Simulation summary

LaPt4Ni (P6/mmm) by HSE06 → cell volume per atom 17.6 Å³/atom
Ca<sub>2</sub>ZnCdP<sub>2</sub> (P2/m, No. 10) by MACE-MPA-0 (machine-learned potential) → cell volume per atom 23.3 Å³/atom
CoPt<sub>2</sub>Ni<sub>4</sub> (P-1, No. 2) by PBEsol → cell volume per atom 11.9 Å³/atom
PdSi (P4/nmm) by AM05 → cell volume per atom 13.8 Å³/atom [experiment: PdSi (Pnma): volume = 14.51 Å³/atom (diffraction)]
Zn<sub>2</sub>SiSe<sub>4</sub> (I-42d, No. 122) by HSE06 → cell volume per atom 23.5 Å³/atom
AsPN<sub>2</sub>F<sub>4</sub> (Cm, No. 8) by LDA → cell volume per atom 13.3 Å³/atom
HfGa2 (Cmmm) by PBEsol → cell volume per atom 17.1 Å³/atom [experiment: HfGa2 (I41/amd): volume = 17.36 Å³/atom (diffraction)]
Hf2NbAl (Cmcm) by PBEsol → cell volume per atom 18.8 Å³/atom
Cd<sub>4</sub>ZnHgS<sub>3</sub>Te<sub>3</sub> (Cm, No. 8) by Stillinger-Weber (force field) → cell volume per atom 28.1 Å³/atom
In<sub>4</sub>Sn<sub>4</sub>BiSb<sub>3</sub> (P3m1, No. 156) by MACE-MPA-0 (machine-learned potential) → cell volume per atom 30.4 Å³/atom
tetragonal scheelite BiVO<sub>4</sub> by r²SCAN+rVV10 → cell volume per atom 12.6 Å³/atom [experiment: BiVO4 (Pbcn): volume = 13.44 Å³/atom (diffraction)]
IrPt<sub>2</sub> (P-3m1, No. 164) by PBEsol → cell volume per atom 14.7 Å³/atom
BaSrCa<sub>2</sub>Zr<sub>2</sub>Ti<sub>2</sub>O<sub>12</sub> (R3m, No. 160) by r2SCAN → cell volume per atom 13.2 Å³/atom
ZrTiPd (P4/mmm, No. 123) by PET-OMAD-S (machine-learned potential) → cell volume per atom 17.5 Å³/atom
Mg3La4Sc (P4/mmm) by r²SCAN+D3(BJ)-ATM → cell volume per atom 30.8 Å³/atom
Zn4SiGeSe8 (I-4) by r2SCAN → cell volume per atom 23.6 Å³/atom